First-principles data

Task: estimate the r2SCAN result for ZrRuTe in F-43m.
Answer: electron effective mass 0.43 mₑ

Q: What does PBEsol give for La$_{2}$Ir intermetallic in Pnnm, No. 58?
A: The density of states within about 0.4 eV of the Fermi energy is 0.919 states/eV per atom, the direction-averaged ω$_{p}$ is 2.986 eV and the orientationally averaged ρλ figure of merit is 21.76 10⁻¹⁶ Ω m².

Task: estimate the r2SCAN+rVV10 result for Ag$_{2}$CdSSnTe$_{3}$ in Cm, No. 8.
Answer: formation enthalpy -0.28 eV per atom

Task: estimate the r2SCAN0 result for Ag$_{2}$B$_{2}$SeTe$_{3}$ in C2, No. 5 (ε$_{biax}$ = +3% in the (001) plane).
Answer: calculated direct band gap 2.612 eV

Q: What does HISS give for Nd$_{2}$PtCu intermetallic in Amm2, No. 38?
A: The calculated E$_{gap}$ is 0.00 eV.

Q: What does PBEsol give for NbAl intermetallic in Fd$\bar{3}$m, No. 227?
A: The average volume per atom is 16.4 Å³ per atom.

Q: What does optPBE-vdW give for C$_{2}$Ge$_{3}$Pb$_{5}$ in R3m, No. 160 (at a pressure of 4 GPa)?
A: The calculated E$_{gap}$ is 0.00 eV.

Task: estimate the TM result for MgZrIrIn intermetallic in F$\bar{4}$3m, No. 216 ([110] axis strained uniaxially by +3%).
Answer: calculated direct band gap 1.331 eV

Task: estimate the HSE06 result for Mg$_{2}$Pd$_{3}$Zn intermetallic in P4/mmm, No. 123.
Answer: density of states within about 0.2 eV of the Fermi energy 0.247 states/eV per atom, VRH shear modulus G 48.75 GPa, Young's modulus E in the Hill approximation 127.5 GPa, second-order elastic constant C$_{11}$ 179.7 GPa, second-order elastic constant C$_{12}$ 63.74 GPa and second-order elastic constant C$_{13}$ 91.52 GPa

Q: What does optB88-vdW give for Al$_{4}$H$_{4}$S$_{3}$Se in P1, No. 1 (remark: doubtful: the cell isn't fully relaxed)?
A: The average volume per atom is 19.6 Å³ per atom.

Q: What does GW (G0W0 from PBEsol) give for pseudowollastonite-type O$_{3}$SiSr (ε$_{biax}$ = +1.2% in the (001) plane)?
A: The calculated E$_{gap}$ is 7.01 eV.

Q: What does HSE06+D3(BJ) give for tungsten vanadium sulfide (WV$_{3}$S$_{8}$) in P$\bar{6}$m2, No. 187?
A: The calculated E$_{gap}$ is 0.00 eV.

Q: What does CHGNet 0.3.0 (machine-learned potential) give for dysprosium vanadium oxide (DyV$_{2}$O$_{6}$) in P$\bar{3}$1m, No. 162?
A: The minimum optical phonon frequency ω$_{min}$ at the Γ point (imaginary modes negative) is -268.0 cm^-1.

Task: estimate the optB88-vdW result for GePb$_{4}$S$_{3}$Se$_{2}$ in I4mm, No. 107.
Answer: formation enthalpy -0.63 eV per atom

Q: What does HSE06 give for Al$_{3}$As$_{5}$B$_{2}$ in Imm2, No. 44 (ε$_{biax}$ = +1.5% in the (100) plane)?
A: The lattice parameter along the a axis is 3.690 Å, the b lattice parameter is 18.97 Å, the length of lattice vector c is 5.518 Å, the density is 4.103 g/cm³, the ⟨d$_{NN}$⟩ is 2.225 Å and the shortest center-to-vertex distance in the As coordination polyhedron is 2.115 Å.

Task: estimate the HSE06 result for GaIn$_{4}$P$_{2}$Sb$_{3}$ in R3m, No. 160 (ε$_{biax}$ = +1% in the (0001) plane).
Answer: E$_{strain}$ 2.086 meV per atom and mean in-plane stress (negative in compression) 1.095 GPa

Q: What does HSE12 give for strontium magnesium platinum germanide (SrMgPtGe$_{2}$) in I$\bar{4}$m2, No. 119 (ε$_{biax}$ = +1.5% in the (001) plane)?
A: The calculated E$_{gap}$ is 0.00 eV.

Task: estimate the BLYP result for Ge2O3 in P21/c.
Answer: reciprocal of the direction-averaged inverse hole effective mass 1.806 mₑ

Q: What does rVV10 give for S$_{6}$SeTeW$_{4}$ in Cm, No. 8?
A: The formation enthalpy is -0.71 eV per atom.

Task: estimate the SevenNet-0 (machine-learned potential) result for Mg2CdZnSe2S2 in Cm.
Answer: bulk modulus 51 GPa

Q: What does PBEsol give for W6IrAl in Pm-3?
A: The minimum optical phonon frequency ω$_{min}$ at the Γ point (imaginary modes negative) is 108.3 cm^-1, the λ is 0.729 and the electronic mean free path at T = 300 K is 2.701 nm.

Task: estimate the AM05 result for MoIr5 in Cmmm (remark: doubtful: it includes the strain energy of another functional's geometry).
Answer: formation enthalpy -0.20 eV per atom

Q: What does MS2 give for Mg$_{2}$SeTe in P4/mmm, No. 123 ([100]–[001] shear strain: +2.25%)?
A: The calculated direct band gap is 1.255 eV.

Q: What does PBEsol give for isokite (CaFMgO$_{4}$P)?
A: The formation enthalpy is -3.03 eV per atom.

Task: estimate the PET-MAD-S 1.6 (machine-learned potential) result for Cl$_{4}$CsGeRb in I4mm, No. 107 (+2% uniaxial deformation along [110], cell otherwise fixed).
Answer: minimum optical phonon frequency ω$_{min}$ at the Γ point (imaginary modes negative) -122.4 cm^-1

Q: What does HISS give for Nb3VP4 in P3m1 (on the lattice of Hf3VP4)?
A: The calculated E$_{gap}$ is 0.00 eV.

Q: What does HSE06 give for GeSi in P3m1, No. 156 (at a pressure of 6 GPa) (remark: without LO-TO splitting)?
A: The highest Γ-point phonon frequency is 447 cm^-1.
Measurements on Si0.5Ge0.5 (diamond-type random alloy, Fd-3m) find a highest zone-centre phonon of 490 cm⁻¹ (film, 300 K, Raman scattering).

Task: estimate the PBEsol result for strontium titanium oxide (SrTiO$_{3}$) in Imma, No. 74.
Answer: orientationally averaged electronic relative permittivity ε$_{r}$,∞ 6.323 and static refractive index n(0) averaged over directions 2.514
As measured, SrTiO3 (Pm-3m) has a refractive index of 2.49 (average index, visible). As measured, SrTiO3 (cubic perovskite, Pm-3m) has an electronic permittivity of 5.1 (single crystal, ellipsometry).

Q: What does r2SCAN give for cubic Laves phase Co$_{2}$Ti (+3% biaxial strain parallel to (110), zero out-of-plane strain) (remark: without LO-TO splitting)?
A: The highest Γ-point phonon frequency is 339 cm^-1.

Q: What does HSE06 give for zinc yttrium fluoride (ZnY$_{2}$F$_{8}$) in C2/m, No. 12?
A: The formation enthalpy is -3.81 eV per atom.

Task: estimate the BEEF-vdW result for Sc$_{2}$PdZn intermetallic in P4/mmm, No. 123.
Answer: average volume per atom 18.7 Å³ per atom

Task: estimate the PET-OMAD-S+D3(BJ) (machine-learned potential) result for tungsten chloride (WCl$_{6}$) in R$\bar{3}$, No. 148 (at a pressure of 8 GPa) (remark: without LO-TO splitting).
Answer: highest Γ-point phonon frequency 445 cm^-1
When WCl6 (R-3) at ambient pressure is measured, the highest zone-centre phonon is 409 cm⁻¹ (powder, 295 K, FT-Raman).